When the (010) orthorhombic CN2Nb2Ta surface (space group Imm2) (4.4 Å film) is calculated with r²SCAN, the work function φ is 3.15 eV. When a B dopant on a C site in 3C-CGe (1 in 16) is calculated with r²SCAN, the substitutional energy is 0.98 eV. We ran MACE-MPA-0+D3(BJ) (machine-learned potential) on a neutral S-site vacancy in hexagonal STeW (space group P-6m2) (24-atom cell, from the pure elements) and found that its E_form is 3.73 eV. Experiment gives Cu2S4SnZn (I-4) a = 5.433, c = 10.837 Å (kesterite, 298 K, powder XRD). We ran GGA-PBE on tetragonal Cu2S4SnZn (space group I-4) and found that its lattice parameter a is 5.468 angstrom and its lattice constant c is 10.94 angstrom. We ran GGA-PBE on the (110) orthorhombic MnPd2Zn surface (space group Pmmm) (9.0 Å film) and found that its calculated Eg is 0.00 eV. When a vanadium dopant on a Sn site (site 3 of 3) in monoclinic Ge2N8SiSn3 (space group Pm) (1 in 9) is calculated with GGA-PBE (remark: doubtful: the moment doesn't fit the electron count, so bands are partly filled on this k-mesh), the total magnetization of the cell is 0.889 Bohr magnetons and the max. atomic spin moment ms is 0.602 Bohr magnetons. We ran GGA-PBEsol on IrPtSi2 (space group P21/m) (remark: doubtful: it includes the strain energy of another functional's geometry) and found that its E_f is -0.78 eV/atom. We ran GGA-PBEsol on a Sb dopant on a Nb site in rhombohedral Li2NbO6Os (space group R-3) (1 in 4) and found that its electronic density of states near the Fermi level (within about 0.4 eV) is 0.399 states/eV per atom and its spin polarisation of the electronic states near the Fermi level is 10.85 %. We ran SevenNet-0 (machine-learned potential) on trigonal CrN6Nb2Ta3 (space group P3) and found that its ω_max(Γ) of the simulation cell is 624.1 cm^-1 and its formation energy referenced to the P-6 phases of TaNbN2 and TaCrN2 is 43.14 meV/atom. When orthorhombic Mg3Se4Zn (space group Cmmm) is calculated with r²SCAN, the lattice parameter a is 7.671 angstrom, the unit cell dimension b is 10.89 angstrom, the lattice constant c is 3.835 angstrom, the density is 4.709 g/cm^3, the average nearest-neighbour interatomic distance is 2.698 angstrom and the average distance from Se to its 6 nearest neighbors is 2.716 angstrom. We ran rev-vdW-DF2 on a 2D slab of monoclinic Pt2S3Se5Sn2 (space group Pm) (1 layer) (remark: doubtful: it includes the strain energy of another functional's geometry) and found that its E_f is -0.33 eV/atom. We ran r²SCAN+rVV10 on a Si dopant on an Al site in rhombohedral Al2LaO6Y (space group R32) (1 in 8) (remark: doubtful) and found that its total magnetization of the cell is 0.000 Bohr magnetons and its max. atomic spin moment ms is 0.000 Bohr magnetons. We ran GGA-PBE on the (11-20) hexagonal HfN2Ta surface (space group P-6m2) (4.6 Å film) and found that its work function φ is 3.95 eV. When Al6As4BiSb (space group C222) is calculated with GGA-PBEsol, the average distance from Sb to its 4 nearest neighbors is 2.624 angstrom. We ran MACE-MPA-0 (machine-learned potential) on a Nb dopant on a Ti site (site 2 of 3) in rhombohedral C3HfNTi3 (space group R3m) (1 in 12) and found that its substitutional energy is 0.44 eV. We ran r²SCAN on a F dopant on an O site in rutile-type IrO2 (1 in 16) and found that its electronic density of states near the Fermi level (within about 0.4 eV) is 0.463 states/eV per atom. When cubic C4Nb3Ta (space group Pm-3m) is calculated with PET-OMAD-S (machine-learned potential), the atomic volume is 11.0 Å^3/atom. Experiment gives Al0.5In0.5N (alloy, wurtzite, P63mc) an optical gap of 2.56 eV (film, sputtered on sapphire, degenerate n-type 10^20-10^21 cm-3, Burstein-Moss shifted). We ran GW (G₀W₀@PBE) on monoclinic AlInN2 (space group Cm) and found that its calculated Eg is 1.95 eV. When a neutral Sr-site vacancy in tetragonal O6Sr2TiZr (space group I4/m) (40-atom cell) is calculated with r²SCAN+D3(BJ), the max. atomic spin moment ms is 0.110 Bohr magnetons. When YAg4In (space group F-43m) is calculated with GGA-PBE (remark: doubtful: it includes the strain energy of another functional's geometry), the E_f is -0.18 eV/atom. We ran LDA on a 2D slab of NbS2 and found that its work function φ is 6.33 eV. We ran GGA-PBE on a Na dopant on a Mg site (site 2 of 2) in orthorhombic MgO2Zn (space group Pmmn) (25% Na) and found that its total magnetization of the cell is 0.945 Bohr magnetons and its max. atomic spin moment ms is 0.152 Bohr magnetons. When a Cu dopant on a Mg site in trigonal BaMg2P2 (space group P-3m1) (1 in 12) is calculated with LDA, the calculated maximum gap around the Fermi energy is 0.878 eV and the calculated energy gap between occupied and unoccupied states is 0.000 eV. When a neutral Ni-site vacancy in L11 CuNi (32-atom cell) is calculated with GGA-PBEsol, the max. atomic spin moment ms is 0.230 Bohr magnetons.